Crystal & Space group & Case & experiment & Method & Remark & Result \\
\hline
PbAl2SnO6 & R32, no. 155 & - & - & PBEsol & - & atomic volume 10.6 Å³/atom \\
LaAlPAs & P3m1 & - & - & MACE-MPA-0 (machine-learned potential) & without LO-TO splitting & highest optical phonon frequency at Γ 337 cm-1 \\
GaAlAs2 & P3m1, no. 156 & - & - & MS2 & doubtful: it includes the strain energy of another functional's geometry & ΔE relative to Pmc21 -1.54 meV atom⁻¹ \\
Fe3Ni2 & P4/mmm & - & - & PET-OMat-S (machine-learned potential) & - & atomic volume 11.3 Å³/atom \\
GeSi2O6 & C2, no. 5 & ε_[100] = +0.8%, uniaxial & - & LDA & - & atomic volume 12.2 Å³/atom \\
CdZn2SeTe2 & Cm, no. 8 & (010) plane strained biaxially by -1.2% & - & r²SCAN & - & atomic volume 28.1 Å³/atom \\
Y2TaNbO8 & P2, no. 3 & - & - & SevenNet-0 (machine-learned potential) & - & bulk elastic modulus 128 GPa \\
HfSSe & - & 2D sheet & - & PBE & - & minimum optical phonon frequency ω_min at the Γ point (imaginary modes negative) 104.3 cm-1 \\
SnAlS2F & P4/mmm, no. 123 & - & - & LDA & - & bulk elastic modulus 99 GPa \\
RbAu3Se2 & P-3m1, no. 164 & ε_[0001] = -0.75%, uniaxial & - & GW (G0W0 from PBE) & - & calculated direct band gap 2.685 eV \\
Ba2Si & Fm-3m, no. 225 & - & - & r2SCAN+D3(BJ) & - & bulk elastic modulus 23 GPa \\
WRh & P4/mmm & - & - & PET-MAD-S 1.6 (machine-learned potential) & without LO-TO splitting & highest optical phonon frequency at Γ 195 cm-1 \\
SrPbHf2O6 & P4/mmm, no. 123 & - & - & PBE & - & minimum optical phonon frequency ω_min at the Γ point (imaginary modes negative) -83.19 cm-1 \\
Li3As & P6_3/mmc, no. 194 & - & - & WC & - & Voigt–Reuss–Hill shear modulus 33.48 GPa; VRH-averaged elastic modulus E 77.63 GPa; elastic stiffness c11 98.16 GPa; elastic stiffness c12 19.74 GPa; elastic stiffness c13 3.89 GPa \\
HfZrTi2Se8 & P3m1, no. 156 & (0001) plane strained biaxially by +2% & - & LDA & - & mean density of states in a window of roughly ±0.4 eV centred on EF 0.367 states/eV per atom \\
BiSbO4 & I4_1/a, no. 88 & P = 2.5 GPa & - & PBE & doubtful & directionally averaged hole effective mass (harmonic mean) 1.505 m_e \\
CaNi5 & P6/mmm, no. 191 & - & - & PBE & - & bulk elastic modulus 126 GPa \\
fcc Ba & - & - & Ba (Im-3m): density 3.65 g/cm³ (293 K) & PBE & - & lattice parameter a 6.360 Å; density 3.546 g/cm3; average distance from each atom to its closest neighbor 4.497 Å \\
rutile WO2 & P4_2/mnm, no. 136 & - & WO2 (P21/c): volume 11.09 Å³/atom (diffraction) & rev-vdW-DF2 & - & atomic volume 11.0 Å³/atom \\
In2Al & I4/mmm, no. 139 & - & - & PBEsol & doubtful & average vF 10.15 10⁵ m/s \\
LuYAl2O6 & P4/mmm & at 6 GPa & - & AM05 & - & atomic volume 9.6 Å³/atom \\
PbGeO3 & R32, no. 155 & - & - & MACE-MPA-0 (machine-learned potential) & - & minimum optical phonon frequency ω_min at the Γ point (imaginary modes negative) -36.42 cm-1 \\
Ge4S2SeTe & Pm, no. 6 & (001) plane strained biaxially by +2% & - & rev-vdW-DF2 & - & lattice parameter a 4.558 Å; cell length b 3.942 Å; density 4.809 g/cm3; average distance from each atom to its closest neighbor 2.533 Å; shortest Ge nearest-neighbour distance 2.430 Å \\
Pb2TiNbO6 & P4/mmm, no. 123 & P = 15 GPa & - & SevenNet-0 (machine-learned potential) & - & atomic volume 12.2 Å³/atom \\
antifluorite Mg2Sn & Fm-3m & - & - & PBEsol & - & mean density of states in a window of roughly ±0.2 eV centred on EF 0.077 states/eV per atom \\
Cd2MgSe3 & I-4m2 & - & - & HSE06 & - & calculated direct band gap 2.186 eV \\
MnPdNiGe & F-43m, no. 216 & - & - & PET-OMat-S (machine-learned potential) & - & enthalpy of formation -0.23 eV atom⁻¹ \\
ZrTiS2Se2 & P3m1, no. 156 & - & - & MACE-MPA-0+D3(BJ) (machine-learned potential) & - & bulk elastic modulus 44 GPa \\
V2AlC MAX phase & - & (0001) plane strained biaxially by +1% & unstrained V2AlC (MAX phase, P63/mmc): band gap 0 eV (a metal, no gap) & r²SCAN & - & calculated electronic band gap 0.00 eV \\
Fe5Ni3 & C222 & +2% biaxial strain in the (001) plane & unstrained Fe0.625Ni0.375 (alloy): saturation moment per atom 1.914 μB (2 K, mean moment, mainly fcc) & LDA & - & net magnetization 1.88 μB per atom \\
CrPb2O5 & C2/m & -0.8% uniaxial strain along [100] & - & PBEsol & - & calculated direct band gap 1.879 eV \\
CuCdInO3 & P3m1, no. 156 & P = 20 GPa & - & r2SCAN+D3(BJ) & - & mean density of states in a window of roughly ±0.2 eV centred on EF 0.289 states/eV per atom \\